* trigonal S1 Se1 Te1 Zn3 [P3m1], I-on-Se substitution (I_Se) (site 1 of 2), 1-in-6 replacement: r²SCAN unit-cell parameter a 4.103 Å, c-axis length 20.00 Å, average distance from the dopant site to its 4 nearest neighbors 2.824 Å, per-atom volume change ΔV/V$_0$ 3.268 %
* AISe [P4/nmm, No. 129]: GGA-PBEsol heat of formation -0.28 eV/atom [lab value: AgInSe2 (I-42d): formation enthalpy = -241.8 kJ/mol]
* Ge2SiC [Cm], (010) surface, 7.9 Å film: GGA-PBEsol electron work function 4.78 eV
* ordered In$_{0.25}$Ga$_{0.75}$As [R3m, No. 160], neutral F interstitial defect, cell size N$_{atoms}$ = 32: GGA-PBEsol maximum atomic displacement in the host lattice 0.288 Å
* Nb$_6$AlSb [Pm$\bar{3}$, No. 200], neutral Al vacancy, cell size N$_{atoms}$ = 32: GGA-PBE mean radial shift ⟨Δr⟩ of the defect's first neighbours (negative if inward) 0.031 Å, maximum atomic displacement in the host lattice 0.031 Å
* Re$_3$N(11$\bar{2}$0) slab [P$\bar{6}$m2, No. 187], film thickness 7.0 Å: r²SCAN surface energy γ 3.92 J/m²
* K2NiF4-type dibarium stannate(001) slab, film thickness 13.2 Å: PW91 (remark: doubtful: it includes the strain energy of another functional's geometry) surface energy γ 0.40 J/m²
* VCoSi [F-43m]: GGA-PBE V/N 13.3 Å^3/atom [lab value: VCoSi (Pnma): volume = 12.23 Å³/atom (293 K, diffraction)]